hcp cobalt metal; PBE; largest site-resolved magnetic moment 1.69 μ_B; magnetic polarization J 1.73 T; absolute DOS spin polarization at E$_F$ 64 %; E(lowest non-FM order) − E(FM) 101 meV per magnetic atom [measured: ordered moment 1.71 μB (powder, for Co), saturation magnetisation 1.787 T (bulk)]
NaFe2O3 (space group Cm); r²SCAN+U; largest site-resolved magnetic moment 3.73 μ_B; magnetic polarization J 0.00 T; absolute DOS spin polarization at E$_F$ 0.0 %; E(lowest non-FM order) − E(FM) -32 meV per magnetic atom
CuI$_3$O$_9$ (space group P6$_3$, hexagonal); r²SCAN+rVV10; largest site-resolved magnetic moment 1.04 μ_B; magnetic polarization J 0.13 T; E(lowest non-FM order) − E(FM) 3 meV per magnetic atom
Mn$_2$NZn$_2$ (space group P4/mmm, tetragonal); r2SCAN; largest site-resolved magnetic moment 3.17 μ_B; magnetic polarization J 0.00 T; absolute DOS spin polarization at E$_F$ 0.0 %; E(lowest non-FM order) − E(FM) -46.6 meV per magnetic atom
Al$_2$EuOs$_4$Si$_2$ (space group I4/mmm, tetragonal); r2SCAN; largest site-resolved magnetic moment 6.58 μ_B; magnetic polarization J 0.48 T; absolute DOS spin polarization at E$_F$ 26 %; E(lowest non-FM order) − E(FM) 9 meV per magnetic atom
O$_{11}$Ti$_9$ (space group P1, triclinic); r²SCAN+U; largest site-resolved magnetic moment 1.16 μ_B; magnetic polarization J 0.11 T
Co$_3$Li$_4$O$_8$ (space group P4$_1$32, cubic); r²SCAN+U; largest site-resolved magnetic moment 0.97 μ_B; magnetic polarization J 0.00 T; E(lowest non-FM order) − E(FM) -11.3 meV per magnetic atom
Na2Ni3RuO8 (space group P-1); r²SCAN+U (remark: the magnetic order is undecided); largest site-resolved magnetic moment 1.47 μ_B; magnetic polarization J 0.29 T; E(lowest non-FM order) − E(FM) -9.5 meV per magnetic atom
Cl$_6$LiMoRb$_2$ (space group Fm$\bar{3}$m, cubic); r²SCAN+U+rVV10; largest site-resolved magnetic moment 2.14 μ_B; magnetic polarization J 0.00 T; E(lowest non-FM order) − E(FM) -4 meV per magnetic atom
Fe$_2$Na$_2$SSe$_3$ (space group C2, monoclinic); r²SCAN+rVV10; largest site-resolved magnetic moment 3.41 μ_B; magnetic polarization J 0.00 T; E(lowest non-FM order) − E(FM) -470 meV per magnetic atom
BaLaNiO$_4$ (space group P4/mmm, tetragonal); r2SCAN (remark: the magnetic order is undecided); largest site-resolved magnetic moment 1.15 μ_B; magnetic polarization J 0.03 T; absolute DOS spin polarization at E$_F$ 36 %; E(lowest non-FM order) − E(FM) 0.0 meV per magnetic atom
2H-lanthanum(II) bromide (space group P6$_3$/mmc, hexagonal); r²SCAN+rVV10; largest site-resolved magnetic moment 0.34 μ_B; magnetic polarization J 0.00 T; E(lowest non-FM order) − E(FM) -2 meV per magnetic atom